Calculated properties

chalcopyrite AlCuS2, (110) slab, 5.7 Å slab | DFT (LDA) | E_vac − E_VBM 5.78 eV
monoclinic ClKO3 (#11), (010) slab, 11.2 Å slab | PBEsol+D3(BJ) | E_vac − E_VBM 6.75 eV
AlGaN2 (#31), (100) slab, 9.4 Å slab | PBE+D3 | E_vac − E_VBM 5.87 eV
Ge2SSe (#26), atomically thin sheet, N = 3 layers | HSE06@PBE (remark: doubtful) | E_vac − E_VBM 4.71 eV; vs experiment: Ge2SSe (alloy, Pnma): ionisation energy 5.6 eV (XPS)
Al2AsP (#115), (100) slab, 9.9 Å slab | PBE+D3 | E_vac − E_VBM 5.44 eV
SnSe2, sheet | HSE03 | E_vac − E_VBM 6.48 eV
Ga5As4Sb (Cm), (010) surface, 8.1 Å film | DFT-PBE | E_vac − E_VBM 4.78 eV
BiSbSe2Te (#160), atomically thin sheet, 1 layer thick | rVV10 | E_vac − E_VBM 5.82 eV
CN4Si2 (#41), (100) slab, 8.3 Å slab | PBE0@PBE | E_vac − E_VBM 7.78 eV
O2Si (#82), (110) slab, 6.3 Å slab | DFT-PBEsol | E_vac − E_VBM 8.16 eV; vs experiment: O2Si (amorphous): ionisation energy 9.4 eV
SeTl (#140), (101) slab, 10.3 Å slab | DFT (LDA) (remark: doubtful: the cells may differ in a second way, such as a distortion that only some of them made, so their differences needn't come from the stated change) | E_vac − E_VBM 5.17 eV
zinc blende CdO, (110) slab, 9.0 Å slab | DFT-PBEsol | E_vac − E_VBM 5.70 eV
IrSSb (#31), (100) slab, 7.7 Å slab | LAK | E_vac − E_VBM 4.97 eV
Bi4S3Te3 (Cm), sheet, 1 layer | optB86b-vdW (remark: doubtful) | E_vac − E_VBM 5.50 eV
Al2CO (#187), (11-20) slab, 8.6 Å slab | DFT-PBEsol | E_vac − E_VBM 5.18 eV
Ge4Si (#12), (100) slab, 5.7 Å thick hydrogen-passivated film | HSE06@PBE | E_vac − E_VBM 5.40 eV
AlGa2In2P5 (#8), (010) slab, 5.9 Å slab | DFT-PBEsol | E_vac − E_VBM 5.40 eV
Ga2SeTe (#8), atomically thin sheet, 1 layer thick | DFT (LDA) (remark: doubtful) | E_vac − E_VBM 5.46 eV
AsBi2Sb3Se4Te5, atomically thin sheet | r2SCAN+rVV10 (remark: doubtful) | E_vac − E_VBM 5.08 eV
matlockite-type BaFI (#129), (100) slab, 6.9 Å slab | DFT-PBE | E_vac − E_VBM 4.48 eV
Ta2O5 (Pmmn), (010) surface, 19.7 Å film | revPBE | E_vac − E_VBM 5.31 eV
Cs2I6Sn (#225), (111) slab, 6.7 Å slab | HSE03 | E_vac − E_VBM 6.21 eV; vs experiment: Cs2I6Sn (Fm-3m): ionisation energy 5.94 eV (powder, 300 K, UPS)
Al5GaN6, (10-10) slab, ~9 Å thick ({11-20} of the parent hexagonal lattice) | HSE06@PBE | E_vac − E_VBM 6.76 eV
HfO2 (P42/nmc), (100) surface, 5.3 Å film | DFT-r2SCAN | E_vac − E_VBM 4.92 eV
BiC2V, atomically thin sheet | DFT (LDA) (remark: doubtful) | E_vac − E_VBM 6.16 eV
GaInSSe (#156), atomically thin sheet, N = 3 layers | DFT (LDA) (remark: doubtful) | E_vac − E_VBM 5.68 eV
HLiO (#129), atomically thin sheet, N = 2 layers | PBE+D3(BJ) | E_vac − E_VBM 5.00 eV
InN3ScY (#107), (110) slab, 9.5 Å slab | revTPSS | E_vac − E_VBM 3.68 eV
In2SeS, sheet | DFT-HSE06 (remark: doubtful) | E_vac − E_VBM 6.62 eV
Cd2SSe (#156), (11-20) slab, 6.4 Å slab | PBE+D3(BJ) | E_vac − E_VBM 5.95 eV
CdMgTe2 (#156), (11-20) slab, 4.6 Å slab | DFT (LDA) | E_vac − E_VBM 5.96 eV
Mg4PBr5 (P-62m), (10-10) surface, 6.8 Å film | revPBE+D3(BJ) | E_vac − E_VBM 6.00 eV